Calculated properties

compound, symmetry, system, experimental value, method, remark, result
VAlO₃(0001) surface, R-3, 18.2 Å thick layer, -, DFT (PBE), doubtful: it includes the strain energy of another functional's geometry, surface energy γ 1.64 J m-2
Cd₅HgSe₃Te₃, Cm, -, -, PET-OMat-S+D3(BJ) (machine-learned potential), -, B0 42 GPa
HfMoN2, P-6m2, "(11-20) surface, 8.9 Å film", -, vdW-DF-C09, -, "near-Fermi-level density of states (DOS, window half-width ≈ 0.2 eV) 0.608 states/eV per atom"
Ti₃Al₃Si₂C₄, P3m1, "neutral vacancy on the Al sublattice (site 2 of 3), 48-atom supercell, elemental reference states", -, PET-OMAD-S (machine-learned potential), -, formation energy E_f 4.14 eV
Ni2HfTiO6, R3, -, -, DFT (PBEsol), -, a 5.140 Å; lattice constant c 13.59 Å
ordered Sn₀.₅Si₀.₅O₂(1 0 0) surface, Pmn2₁, 9.0 Å thick layer, -, RPBE, -, electron affinity 5.79 eV
LiAgBi₂O₆, R3, -, -, r2SCAN meta-GGA, -, atomic volume 13.7 A^3/atom
ordered W₀.₅Mo₀.₅S₁.₅Se₀.₅, Pm, -, -, PBE+D3(BJ), -, calculated direct band gap 1.537 eV
ordered Sn₀.₅Ge₀.₅O₂, Cmmm, -, -, r2SCAN meta-GGA, -, atomic volume 10.7 A^3/atom
B2 FeAl(1 1 0) surface, -, 6.2 Å thick layer, -, DFT (PBEsol), -, surface energy γ 2.39 J m-2
GaAl₅PSb₃As₂, Pm, -, -, DFT (PBE), -, orientationally averaged effective hole mass (harmonic average) 0.160 m0; mixing enthalpy with respect to Pm GaAl₅PAs₅ and Pm GaAl₅PSb₅ 26.80 meV/atom
ordered Al₀.₇₅In₀.₂₅Sb, P-43m, -, -, DFT (PBE), -, ρ 4.493 g/cm3; mean distance to the closest neighbouring atom 2.722 Å; a 6.319 Å; average nearest-neighbor distance around In (CN = 4) 2.831 Å; average nearest-neighbor distance around Al (CN = 4) 2.706 Å
ordered In₀.₅Ga₀.₅S₀.₅Se₀.₅, R3m, "2D sheet, 3 monolayers", -, PBE+D3(BJ), -, mean distance to the closest neighbouring atom 2.508 Å; vertical height h between the lowest and highest atoms 21.03 Å; average spacing between adjacent layers 8.007 Å
InAl₂N₃, P3m1, -, -, PBEsol+D3(BJ), -, calculated direct band gap 1.058 eV
MnP-type NiSi(0 0 1) surface, -, 14.0 Å thick layer, NiSi (Pnma): work function 4.82 eV, r2SCAN meta-GGA, -, electron work function 4.57 eV
Ni2Cu2Al3, C2/m, "(001) surface, 17.6 Å film", -, DFT-LDA, -, electron work function 4.70 eV
Hf4ZrC5, C2/m, "(100) surface, 9.4 Å film", -, DFT (PBEsol), -, mean distance to the closest neighbouring atom 2.186 Å; geometric slab thickness excluding atomic radii 8.124 Å; minimum atomic pair distance r_min 2.121 Å
orthorhombic SnSe, Pnma, "2D sheet, 3 monolayers", "SnSe (orthorhombic (GeS-type, Pnma)): ionisation energy 4.92 eV ((100) face, XPS secondary cut-off)", HSE06 hybrid DFT, -, ionization energy 4.69 eV
WHfO4, Pmn21, "(100) surface, 4.6 Å film", -, r2SCAN meta-GGA, -, electron affinity 2.51 eV
Sr2LaRuO6, R-3, "neutral O vacancy, 30-atom cell, from the pure elements", -, DFT (PBEsol), not the ground state, formation energy E_f 3.33 eV
Sn₂GeZnO₄, Pm, -, -, rVV10, -, calculated VBM–CBM gap 0.70 eV
ordered Sn₀.₇₅Ge₀.₂₅O₂, Cmmm, "neutral vacancy on the O sublattice (site 1 of 3), supercell of 24 atoms", -, DFT (PBE), -, mean outward relaxation of the nearest neighbours around the defect -0.002 Å; largest atomic shift in the host crystal 0.416 Å
IrAl₃, Pm-3m, -, -, DFT (PBEsol), -, "near-Fermi-level density of states (DOS, window half-width ≈ 0.4 eV) 0.286 states/eV per atom"
InGa₂Sb₃(1 0 0) surface, I-4m2, 6.6 Å thick layer, -, r2SCAN meta-GGA, -, ionization energy 4.73 eV